First-principles data

## BiTaO4 [I41/a, No. 88]
PBEsol0 results
calculated smallest direct gap: 5.330 eV
experiment: BiTaO4 (P-1): band gap 2.77 eV (powder, UV-visible diffuse reflectance)